At the rVV10 level, C24H16 (P2_1) (at 4 GPa) shows a calculated energy gap of 0.57 eV. Experimentally, C24H16 (P21) has an optical gap of 2.21 eV (film, UV-vis absorption onset).

At the DFT (r2SCAN) level, Hf3Pd2Al3 (P-62m) shows a mass per unit volume of 9.433 g/cc, an average nearest-neighbor distance of 2.761 angstrom, a cell length a of 7.127 angstrom, a unit-cell parameter c of 3.319 angstrom and an average distance from the Al site to its 12 nearest neighbors of 3.012 angstrom.

According to PBEsol+DMFT, Sc2MnZrO6 (R3) has a maximum dynamically screened moment of a d shell in the paramagnetic state of 4.832 Bohr magnetons and a highest instantaneous on-site magnetic moment of the d electrons of 4.849 Bohr magnetons.

At the DFT (PBEsol) level, In3Ga2P2As3 (Imm2) (-2.4% biaxial strain in the (010) plane) shows a calculated direct band gap of 0.170 eV.

At the BEEF-vdW level, C13H11Br2N2Sb (Cm) (at 2 GPa) shows an average volume per atom of 11.7 Å3/atom. In experiments on C13H11Br2N2Sb (Cm) at ambient pressure, the volume is 12.23 Å³/atom (120 K, diffraction).

At the r²SCAN+D3(BJ) level, C16H28N2O2Hg (C2) (remark: doubtful) shows an effective mass of electrons of 5.68 m₀.

At the PET-OMat-S+D3(BJ) (machine-learned potential) level, PbHg3SeTe3 (Pmm2) shows a formation enthalpy of -0.11 eV per atom.

At the DFT (PBEsol) level, WAlO4 (Immm) (at 5 GPa) shows an average volume per atom of 10.0 Å3/atom. As measured, WAlO4 (C2/m) at ambient pressure has a volume of 9.78 Å³/atom (diffraction).

At the r²SCAN+D3(BJ) level, TaW2ReS8 (Cm) (-1% uniaxial strain along [001]) shows an average volume per atom of 17.9 Å3/atom.

At the DFT (PBEsol) level, CaPb3 (Pm-3m) shows an average volume per atom of 28.8 Å3/atom. In experiments on it, the volume is 29.25 Å³/atom (diffraction).

At the vdW-DF level, CS2 (P4_2/mnm) (+2.25% biaxial strain in the (001) plane) shows a softest optical mode frequency at q = 0 (negative if unstable) of 64.31 cm-1.

According to v2-sregTM, TiPt2SSe5 (P3m1) (+1% biaxial strain in the (0001) plane) has a calculated energy gap of 0.00 eV.

At the rVV10 level, Mg5Pd4Pt (P4/mmm) (+3.38% shear strain between [100] and [001]) (remark: doubtful) shows a density of electronic states g(E) within roughly 0.2 eV on either side of the Fermi level of 0.277 states/eV per atom.

At the RPA@r²SCAN level, CaTiH6 (R-3m) shows a formation enthalpy of -0.01 eV per atom.

At the DFT (PBEsol) level, ZrCr2MnO8 (Cm) (on the lattice of TiCr2MnO8) shows a largest atomic spin magnetic moment of 2.390 Bohr magnetons.

According to mBJ, Sn2S3Se (P-1) (-3.6% biaxial strain in the (001) plane) has a calculated direct band gap of 1.274 eV.